Calculated properties

We ran r2SCAN on LiCo3N (space group Pm-3m) and found that its computed band gap is 0.00 eV.

When Li2CrF6 (space group P21/c, No. 14) is calculated with r2SCAN+U (remark: the magnetic order is undecided), the net moment is 0.22 μB/atom.

We ran the Bethe-Salpeter equation (on r2SCAN's bands) on AgPS3 (space group C2/m, No. 12) (gap: HSE06) and found that its binding energy of the lowest singlet exciton by the Bethe-Salpeter equation is 0.421 eV and its height of the lowest singlet exciton above the lowest triplet is 84.5 meV.

When KInSn2 (space group I-42d, No. 122) is calculated with r2SCAN, the density is 4.98 g/cm³, the energy above competing phases is 31 meV/atom and the cohesive energy is 2.69 eV/atom.

When ordered Cs0.2Li0.8F (space group F-43m, No. 216) is calculated with HSE06, the net moment is 0.00 μB/atom.

We ran r2SCAN on HfAg (space group P4/nmm, No. 129) (spin-paired calculation) and found that its shear modulus is 45 GPa and its Young's modulus is 120 GPa.

When antifluorite Be2B (space group Fm-3m) is calculated with r2SCAN, the density is 2.01 g/cm³, the cohesive energy is 4.54 eV/atom and the states at Fermi level is 0.24 per eV per atom. Measurements on it find a density of 1.89 g/cm³ (theoretical density).

When LaOBr (space group R-3m) is calculated with vdW-DF3-opt2, the volume is 24.0 Å³/atom. Experimentally, LaOBr (P4/nmm) has a volume of 21.07 Å³/atom (diffraction).